Benchmark for EuPtGe (P213)

### Lattice constant a
| source | value | notes |
|---|---|---|
| DFT (PBEsol) | 6.465 Å | calculated |
| expt. | 6.551 Å | diffraction |
| expt. | 6.546 Å | diffraction |

### Band gap
| source | value | notes |
|---|---|---|
| hybrid DFT (HSE06) | 0.00 eV | calculated |
| DFT (PBEsol) | 0.00 eV | calculated |
| DFT (r2SCAN) | 0.00 eV | calculated |
| HISS | 0.00 eV | calculated |
| expt. | 0 eV | metallic, no gap |

### Volume
| source | value | notes |
|---|---|---|
| MACE-MPA-0 (machine-learned potential) | 23.89 Å³/atom | calculated |
| DFT (r2SCAN) | 23.24 Å³/atom | calculated |
| DFT (PBEsol) | 22.53 Å³/atom | calculated |
| expt. | 23.38 Å³/atom | diffraction |
| expt. | 23.43 Å³/atom | diffraction |